Simulation summary

V2O5 [P4/n] by r2SCAN+rVV10, harmonic → lowest optical phonon at Γ (negative if imaginary) by r2SCAN 105 cm⁻¹, highest phonon at Γ without the LO shift by r2SCAN 1019 cm⁻¹, lowest phonon among the waves that double the cell (negative if imaginary) by r2SCAN 70 cm⁻¹, most imaginary phonon (negative, or 0 if there is none) by r2SCAN 0 cm⁻¹, top of the phonon spectrum by r2SCAN 1071 cm⁻¹, mean phonon frequency by r2SCAN 413 cm⁻¹ [lab value: V2O5 (Pmmn): highest zone-centre phonon = 992 cm⁻¹ (Raman spectroscopy)]
PbSnS2 [Pmc21] by perturbation theory (r2SCAN) → electronic permittivity, as AMSET was given it 11.9